{"formula": "AlCu2LaMg", "sg": "I-4m2", "xc": "r2SCAN", "volume [Å^3/atom]": 19.8}
{"formula": "Ga2Zn3La2", "sg": "C2/m", "xc": "HSE06", "volume [Å^3/atom]": 22.0}
{"formula": "delafossite PdCoO2", "sg": "R-3m", "xc": "CHGNet 0.3.0 (machine-learned potential)", "volume [Å^3/atom]": 10.8}
{"formula": "3R-WS2", "sg": "R3m", "experiment": "volume = 17.74 Å³/atom (diffraction)", "xc": "r2SCAN+D3(BJ)", "volume [Å^3/atom]": 18.0}